First-principles data

With vdW-DF-cx, we obtain for celestine (SrSO4) an energy of formation of -2.33 eV per atom. Experiment gives SrSO4 (Pnma) a formation enthalpy of -1459 kJ/mol. With revTPSS, we obtain for KOH (space group P21/c) an energy of formation of -1.25 eV per atom. Measurements on KOH (P21/m) find a formation enthalpy of -424.7 kJ/mol (298 K). Calculations on KH (space group Fm-3m) with LAK yield an energy of formation of -0.34 eV per atom. Experiment gives it a formation enthalpy of -57.7 kJ/mol (powder, tabulated standard enthalpy of formation). With r2SCANh, we obtain for CaNb2O6 (space group Pbcn) an energy of formation of -3.14 eV per atom. In the lab, CaNb2O6 (Pbcn) shows a formation enthalpy of -2675.2 kJ/mol (298 K). With LAK, we obtain for tetragonal LiYF4 an energy of formation of -4.14 eV per atom. With B3LYP, we obtain for K2Au2SnS4 (space group P-1) an energy of formation of -0.87 eV per atom. With r2SCAN+D3, we obtain for zabuyelite (Li2CO3) (space group C2/c) an energy of formation of -2.05 eV per atom. As measured, Li2CO3 (C2/c) has a formation enthalpy of -1215 kJ/mol (monoclinic, 298 K). With rVV10, we obtain for rhombohedral TiF3 an energy of formation of -3.47 eV per atom. In experiments on it, the formation enthalpy is -343.1 kcal/mol (298 K). With r2SCAN+D3, we obtain for zinc-blende BP (space group F-43m) an energy of formation of -0.51 eV per atom. Experimentally, it has a formation enthalpy of -27.6 kcal/mol (cubic, 298 K). Calculations on K3Nb2AsSe11 (space group Cc) with r2SCAN0 yield an energy of formation of -0.91 eV per atom. With LAK, we obtain for Zn2Mo3O8 (space group P63mc) an energy of formation of -2.06 eV per atom. With PET-OMat (a learned potential that was trained on PBE), at its own relaxed structure and not DFT's, we obtain for hexagonal HfB2 an energy of formation of -1.00 eV per atom. Experimentally, it has a formation enthalpy of -336.6 kJ/mol (hexagonal, 298 K).